Simulation summary

SrSnN2 in R-3m / DFT-r2SCAN / V/N: 14.5 A^3/atom
Ba4BN3H2 in R-3m / DFT-HSE06 / V/N: 23.0 A^3/atom
AlF3 in P6/mmm / r²SCAN+rVV10 / static dielectric constant κ: 4.1 [experimental value: AlF3 (R-3c): static permittivity = 6]
PtZnMgO4 in Imma, temperature: 300, grain: 20 / Boltzmann equation in PET-MAD, on a structure that the potential relaxed and DFT didn't / orientationally averaged κph at T = 300 K from the BTE with MLIP force constants: 27.22 W m⁻¹ K⁻¹ / MLIP-BTE lattice thermal conductivity κL in the best-conducting direction at 300 K: 36.66 W m⁻¹ K⁻¹ / κL along the lowest-κ direction at 300 K (MLIP, BTE): 20.47 W m⁻¹ K⁻¹ / ratio of maximum to minimum directional lattice thermal conductivity at 300 K from the Boltzmann transport equation with a machine learning interatomic potential: 1.79 / Tr(κL)/3 of the isotope-pure crystal at 300 K from the phonon Boltzmann equation with an ML interatomic potential: 27.85 W m⁻¹ K⁻¹ / mean relative phonon linewidth at 300 K (BTE, machine-learning potential): 1.0 %
HgRbBr in P4/nmm / DFT-HSE06 / V/N: 56.3 A^3/atom
GaTeCl in Pnnm / r²SCAN+rVV10 / ρ: 4.49 g/cm³ / decomposition energy (negative if stable): -54 meV atom⁻¹ / cohesive energy (E_coh): 3.16 eV atom⁻¹ [experimental value: GaTeCl (phase not stated): density = 4.17 g/cm³]
BeO in F-43m / DFT-HSE06 / theoretical energy band gap: 8.68 eV [experimental value: BeO (P63mc): band gap = 10.6 eV]
Cu3GaSe4 in P-4m2 / DFT-PBEsol / V/N: 20.6 A^3/atom
TlK3F4 in R3m, carriers: electrons / PBEsol, with HSE06's band energies / DOS effective mass m*d of electrons with HSE06 band energies: 2.21 m₀
La6B2N7 in C2/m / r²SCAN+rVV10 / maximum plasma frequency: 2.25 eV / ωp,max/ωp,mid: 2.2
SnHg2Br6 in P-1 / DFT-HSE06 / theoretical Eg^dir: 2.43 eV / theoretical SOC-corrected band gap: 2.23 eV
CoTl3F6 in R-3m / r²SCAN+U / maximum atomic magnetic moment μ_max: 3.13 μ_B / magnetization: 0.00 T
Zn2SrO3 in Cmc21 / DFT-r2SCAN / ρ: 5.21 g/cm³ / decomposition energy (negative if stable): 23 meV atom⁻¹ / cohesive energy (E_coh): 4.28 eV atom⁻¹
Co2LaB2 in I4/mmm / DFT-PBEsol / room-temperature resistivity: 20.6 micro-ohm cm [experimental value: resistivity = 70 μΩ cm (polycrystal, 300 K, DC four-probe)]
AgK4Cl5 in I4 / r²SCAN+rVV10 (remark: without LO-TO splitting) / maximum zone-center phonon frequency (no LO-TO splitting): 198 cm⁻¹
GaCl3 in C2/m / DFT-HSE06 / theoretical Eg^dir: 5.65 eV